DFT results

With r²SCAN, we obtain for Ca2Ru12P7 (P-6) a B$_0$ of 221 GPa.
Calculations on Cu$_2$Au$_4$Zn$_5$ (P2/m, monoclinic) with r²SCAN yield an elastic constant C$_{46}$ of 4.0 GPa.
With HSE, we obtain for K$_2$AuTeO$_6$ (C2/m, monoclinic) a magnitude of the largest O magnetic moment within atomic spheres of 0.18 μ_B and a magnitude of the largest Au magnetic moment within atomic spheres of 0.11 μ_B.
Calculations on C$_7$H$_{12}$Cl$_6$N$_6$O$_6$ (C2, monoclinic) with r²SCAN+rVV10 shifted to the HSE06 gap yield a direct-transition absorption onset at α = 1 × 10⁴ cm⁻¹ of 5.85 eV, a computed absorption onset energy minus bandgap of 0.40 eV, a direct-transition absorption onset at α = 10 × 10⁴ cm⁻¹ of 5.91 eV, a direct-transition absorption coefficient α(589 nm) of 0.00 per μm and an ideal solar cell efficiency for a 0.5 μm thick absorber with direct absorption only of 0.0 %.
With GW (G₀W₀@r²SCAN), we obtain for YBO$_2$Se (Cmc2$_1$, orthorhombic) a computed bandgap energy of 4.30 eV. Experimentally, YBO2Se (Cmc21) has a band gap of 3.45 eV (optical).
Calculations on CeCa₂RbCl₈ (P2/m, No. 10) with r²SCAN+U yield a m*$_{DOS}$ (electrons) of 20 m0, a conduction band effective density of states N$_c$ at 300 K of 2.2e+21 cm^-3, a CB1–CB2 separation within the CBM spin channel of 0.00 eV, a separation between the spin-up and spin-down conduction band minima of 0.85 eV, a valence-band density-of-states effective mass of 21 m0 and an effective density of states for holes at T = 300 K of 2.5e+21 cm^-3.
With r²SCAN+U, we obtain for Mn$_3$Nb$_6$O$_{11}$ (P-3m1, trigonal) a bulk/shear modulus ratio of 2.55, a compressional wave velocity of 6.99 km/s, a sound velocity v$_T$ (shear mode) of 3.55 km/s, a mean sound speed of 3.98 km/s, a T$_{Debye}$ of 514 K and a theoretical minimum κ$_L$ of 1.5 W m-1 K-1.
Calculations on BiCuGe2S6 (C2/c) with HSE yield a computed bandgap energy of 1.71 eV.